Calculated properties

K2Ga2As2O7 (Imm2); hybrid DFT (HSE06); calculated least direct gap: 4.90 eV
rhombohedral RbZr2(AsO4)3 (R-3c, No. 167); DFT (r2SCAN); calculated least direct gap: 5.25 eV
trigonal Mg5Zn3Ta4O18 (magnesium zinc tantalum oxide) (P3, No. 143); hybrid DFT (HSE06); calculated least direct gap: 5.40 eV
Ga2Se2S (Cc); hybrid DFT (HSE06); calculated least direct gap: 2.72 eV
tetragonal Li2BeZnSb2 (lithium beryllium zinc antimonide) (P-4m2, No. 115); hybrid DFT (HSE06); calculated least direct gap: 1.48 eV; calculated band gap with spin-orbit coupling: 0.90 eV
orthorhombic lithium tetrachloroaluminate (Cmcm, No. 63); r2SCAN+rVV10; calculated least direct gap: 6.02 eV
orthorhombic LiSrP (lithium strontium phosphide) (Pnma, No. 62); hybrid DFT (HSE06); calculated least direct gap: 1.88 eV
tetragonal K5Au2AsO4 (P-42m, No. 111); hybrid DFT (HSE06); calculated least direct gap: 1.33 eV
orthorhombic KMgBr2Cl (Cmcm, No. 63); hybrid DFT (HSE06); calculated least direct gap: 5.46 eV
TiOCl2 (Imm2); hybrid DFT (HSE06); calculated least direct gap: 3.44 eV
tetragonal CsAgO (cesium silver oxide) (I4/mmm, No. 139); hybrid DFT (HSE06); calculated least direct gap: 2.75 eV
orthorhombic RbK2PdF5 (rubidium potassium palladium fluoride) (Pnma, No. 62); hybrid DFT (HSE06); calculated least direct gap: 3.82 eV
InAlSiS4 (Fdd2); hybrid DFT (HSE06); calculated least direct gap: 2.94 eV
monoclinic Lu3Ag2AuO6 (lutetium silver gold oxide) (C2/m, No. 12); hybrid DFT (HSE06); calculated least direct gap: 3.68 eV
cubic Li3SbSe3 (P213, No. 198); hybrid DFT (HSE06); calculated least direct gap: 2.40 eV; calculated band gap with spin-orbit coupling: 2.19 eV
cubic Lu3In3SiF22 (Fm-3m, No. 225); hybrid DFT (HSE06); calculated least direct gap: 7.53 eV
AgHgSI (Pna21); hybrid DFT (HSE06); calculated least direct gap: 2.51 eV
orthorhombic barium metaplumbate (Imma, No. 74); DFT (r2SCAN); calculated least direct gap: 0.29 eV
Bi2OS2 (P4/nmm); hybrid DFT (HSE06); calculated least direct gap: 1.30 eV [lab value: optical gap 0.99 eV (from a Tauc plot that assumes a direct transition, at an unstated temperature, by diffuse reflectance, on a powder)]
rhombohedral YCd2InS4 (yttrium cadmium indium sulfide) (R-3m, No. 166); hybrid DFT (HSE06); calculated least direct gap: 1.91 eV; density: 4.48 g/cm³
cubic Ca3PbF8 (calcium lead fluoride) (Pm-3m, No. 221); hybrid DFT (HSE06); calculated least direct gap: 7.07 eV; calculated band gap with spin-orbit coupling: 5.94 eV; density: 4.54 g/cm³; energy above competing phases: 20 meV/atom
tetragonal strontium nitride fluoride (I41/amd, No. 141); hybrid DFT (HSE06); calculated least direct gap: 2.10 eV
Li4CuSbO5 (C2/m); hybrid DFT (HSE06); calculated least direct gap: 4.07 eV
trigonal ZnGe2S3 (P3m1, No. 156); r2SCAN+rVV10; calculated least direct gap: 1.42 eV